Calculated properties

Within GFN1-xTB (tight binding), Ge5Si (Imm2) (remark: without LO-TO splitting) is found to have a highest optical phonon frequency at Γ of 312 1/cm.

MoWO6 (P4mm) was studied in PET-MAD-S 1.6 (machine-learned potential) (remark: without LO-TO splitting), where its highest optical phonon frequency at Γ equals 992 1/cm.

HgZnSeTe (R3m) was studied in PBE (remark: without LO-TO splitting), where its highest optical phonon frequency at Γ equals 164 1/cm.

Measurements on unstrained BN (hexagonal, AA' stacking, P63/mmc) find a highest zone-centre phonon of 1367 cm⁻¹ (infrared spectroscopy). w-BN (P6₃mc) (-2.25% biaxial strain in the (0001) plane, other dimensions held) was studied in PBEsol (remark: without LO-TO splitting), where its highest optical phonon frequency at Γ equals 1149 1/cm.

Within PET-OMat-S (machine-learned potential), RuNiCuAl3 (Amm2) (remark: without LO-TO splitting) is found to have a highest optical phonon frequency at Γ of 365 1/cm.

Within PET-OMAD-S (machine-learned potential), Cd4ZnSe2Te3 (Imm2) (remark: without LO-TO splitting) is found to have a highest optical phonon frequency at Γ of 188 1/cm.

CaPdBr₆ (calcium palladium bromide) (R3̄) was studied in RPBE (remark: without LO-TO splitting), where its highest optical phonon frequency at Γ equals 210 1/cm.

Ga₅PAs₄ (R3m) was studied in GFN1-xTB (tight binding) (remark: without LO-TO splitting), where its highest optical phonon frequency at Γ equals 318 1/cm.